DFT results

In1 O4 Sc1 Zn1 (R3m), +2% biaxial strain in the (0001) plane | DFT-LDA | cell length a: 3.438 angstrom | lattice parameter c: 25.62 angstrom | density: 5.491 g/cm³ | average nearest-neighbor distance ⟨d_NN⟩: 2.023 angstrom | shortest Sc–neighbor distance in the first coordination shell: 1.985 angstrom | maximum distance from Sc to its first-shell neighbors: 2.100 angstrom
Au1 O4 Y2 (I4/mmm) | r2SCAN meta-GGA (remark: doubtful) | electronic density of states near the Fermi level (within about 0.2 eV): 0.056 states/eV per atom
Al2 Cu4 Ni1 (R3m) | EAM (force field) (remark: doubtful: it relaxed to a cell whose proportions differ from the given one's by over 8%) | elastic stiffness constant C44: 19.73 GPa | Poisson's ratio (Hill): 0.372 | longitudinal sound speed in the polycrystalline material: 4.052 km s⁻¹ | transverse elastic wave velocity in the polycrystal: 1.828 km s⁻¹ | Debye temperature from elastic constants: 260.1 K
Ge6 Pb1 Sn1 (Pm) | GFN1-xTB (tight binding) | Hill-averaged shear modulus G_H: 23.91 GPa | Hill-averaged Young's modulus: 63.39 GPa
Al2 Ga1 In1 O6 (P-3m1) | MACE-MPA-0 (machine-learned potential) | volume: 11 Å^3/atom
Al2 Fe5 Ga3 (C2/m) | MACE-MPA-0 (machine-learned potential) | Hill-averaged shear modulus G_H: 47.22 GPa | Hill-averaged Young's modulus: 125.7 GPa
YScInN3 (P3m1) | DFT-LDA | conduction-band effective mass: 0.46 m_e
Hf3 O8 Zr1 (Cmmm) | SevenNet-l3i5 (machine-learned potential) (remark: without LO-TO splitting) | highest-frequency Γ mode without LO–TO splitting: 665 cm⁻¹
W3VS8 (Pmm2) | DFT-LDA (remark: doubtful: it includes the strain energy of another functional's geometry) | formation energy: -1.0 eV per atom
Se1 Sn1 Te1, 2D sheet, +1.2% biaxial strain in its plane | DFT-LDA (remark: without LO-TO splitting) | highest-frequency Γ mode without LO–TO splitting: 216 cm⁻¹
Ge5 Si1 (Imm2), +0.75% biaxial strain in the (001) plane | PET-OMAD-S (machine-learned potential) | lowest zone-center optical phonon frequency (negative if imaginary): 78.21 cm⁻¹
FePt2Ni9 (P4/mmm), +2% uniaxial strain along [001] | EAM (force field) | volume: 11 Å^3/atom
Co1 P1 Y1 (P6_3/mmc) | GGA-PBE | net magnetization: 0.1 μB/atom
Fe1 Se1 (Fm-3m), at 3 GPa | GGA-PBEsol | electronic density of states near the Fermi level (within about 0.2 eV): 1.723 states/eV per atom | Fermi-surface average of v_F: 2.681 10⁵ m/s | spin polarization P close to the Fermi level: -71.52 % | largest local spin magnetic moment μ_spin: 2.606 μ_B
CuCo2I6, sheet | r2SCAN meta-GGA | vacuum work function: 5.4 eV
Mo2 Se3 Te1, 2D sheet | DFT-LDA (remark: doubtful) | EA: 4.4 eV
O9 Pb3 Ti2 Zr1 (P4mm) | GGA-PBEsol (remark: doubtful: it relaxed to a cell whose proportions differ from the given one's by over 8%) | hole effective mass (harmonic mean over directions): 0.495 m_e
Al8As7Sb (Pm), +2% biaxial strain in the (001) plane, other dimensions held | GGA-PBEsol (remark: doubtful) | average ε_∞: 10.19 | mean long-wavelength refractive index: 3.193
cubic SrVO3 (Pm-3m), at 12 GPa | GGA-PBE | theoretical energy band gap: 0.0 eV
N4 Sn3 (P6_3/m), at 20 GPa, started as P63 | r2SCANh | theoretical lowest direct bandgap: 2.639 eV; vs experimental value: N4 Sn3 (Fd-3m) at ambient pressure: band gap = 1.6 eV (powder, soft X-ray absorption and emission spectroscopy)
Al1 Cu1 Te2 (P3m1) | SevenNet-0 (machine-learned potential) | elastic stiffness constant C44: 13.84 GPa | Poisson's ratio (Hill): 0.354 | longitudinal sound speed in the polycrystalline material: 3.679 km s⁻¹ | transverse elastic wave velocity in the polycrystal: 1.747 km s⁻¹ | Debye temperature from elastic constants: 192.6 K; vs experimental value: Al1 Cu1 Te2 (chalcopyrite, I-42d): Debye temperature = 303 K
N2 Sn1 Zn1 (P3m1) | PBE+D3 (remark: without LO-TO splitting) | highest-frequency Γ mode without LO–TO splitting: 580 cm⁻¹
L12 AgPt3 (Pm-3m), -3% uniaxial strain along [001] | EAM (force field) | volume: 15 Å^3/atom; vs experimental value: unstrained AgPt3 (Pm-3m): volume = 14.83 Å³/atom (diffraction)
La1 O3 Sc1 (P2_1/m), on the lattice of LaYO3 | GGA-PBEsol | theoretical lowest direct bandgap: 4.089 eV; vs experimental value: unstrained La1 O3 Sc1 (Pnma): band gap = 6.0 eV (onset of optical conductivity)
Hf2 N6 V1 Zr3 (C2) | MACE-MPA-0 (machine-learned potential) | bulk modulus B_0: 242 GPa
β-Co | GGA-PBEsol | elastic stiffness constant C12: 196.6 GPa | elastic stiffness constant C44: 167.1 GPa | largest local spin magnetic moment μ_spin: 1.669 μ_B | Poisson's ratio (Hill): 0.292 | longitudinal sound speed in the polycrystalline material: 6.536 km s⁻¹ | transverse elastic wave velocity in the polycrystal: 3.542 km s⁻¹; vs experimental value: C12 = 160 GPa (298 K), C44 = 92 GPa (298 K), Poisson's ratio = 0.337 (β (fcc), 298 K); Co (P63/mmc): longitudinal speed of sound = 5.827 km/s (298 K), transverse speed of sound = 3 km/s; Co (cubic close-packed (fcc), nanocrystalline, Fm-3m): ordered moment = 1.8 μB (film, 21.6 nm, for Co, 300 K, SQUID magnetometry)
CuAu-I-type Ga2AsSb, +2.4% biaxial strain in the (001) plane | MACE-MPA-0 (machine-learned potential) | lowest zone-center optical phonon frequency (negative if imaginary): 65.97 cm⁻¹
Al1 O6 Si2 (C222), -3% biaxial strain in the (001) plane | MACE-MPA-0 (machine-learned potential) | strain energy: 5.485 meV per atom | ⟨σ_∥⟩ (tension positive): -1.912 GPa
rutile (TiO2) | GGA-PBEsol (remark: doubtful) | low-frequency dielectric constant: 442; vs experimental value: static permittivity = 85 (rutile, microwave substrate)
NaCl-type LuBi, -0.8% uniaxial strain along [111] | GGA-PBEsol | electronic density of states near the Fermi level (within about 0.2 eV): 0.152 states/eV per atom | Fermi-surface average of v_F: 7.620 10⁵ m/s | strain energy: 0.422 meV per atom | σ (uniaxial, tension positive): -0.506 GPa
YSc2InN4 (P2/m) | r2SCAN meta-GGA | Debye temperature from elastic constants: 668.9 K
Cd2 S3 Se1 Sn2 (Pm) | MACE-MPA-0 (machine-learned potential) | lowest zone-center optical phonon frequency (negative if imaginary): 45.72 cm⁻¹